[SevenNet-0 (machine-learned potential)] rhombohedral Ga2AlB2As5 (R3m, no. 160), R3m configuration, 40% heteroatomic pairs: volume per atom = 19.2 Å³ per atom
[r²SCAN] cubic cuprous nitride, biaxially strained by -0.8% in the (110) plane: volume per atom = 13.5 Å³ per atom; vs expt.: unstrained Cu3N (Pm-3m): volume 13.87 Å³/atom (diffraction)
[PET-MAD-S 1.6 (machine-learned potential)] tetragonal ZnAl2HfN4 (I-42m, no. 121): volume per atom = 11.8 Å³ per atom
[GGA-PBEsol] hexagonal Fe6GaGe (P-6m2, no. 187), biaxially strained by -1% in the (0001) plane: volume per atom = 11.4 Å³ per atom
[r²SCAN] monoclinic indium digermanate, biaxially strained by -2.4% in the (100) plane: volume per atom = 12.7 Å³ per atom; vs expt.: unstrained In2Ge2O7 (C2/m): volume 12.54 Å³/atom (diffraction)
[r²SCAN] tetragonal MnRh2Ge4 (P4/mmm, no. 123): volume per atom = 14.8 Å³ per atom
[TM] tetragonal Zr2WSi2 (P4/mbm, no. 127): volume per atom = 16.8 Å³ per atom
[EAM (force field)] orthorhombic TaCoAg (Cmcm, no. 63), uniaxial [010] strain of +1.6%: volume per atom = 15.5 Å³ per atom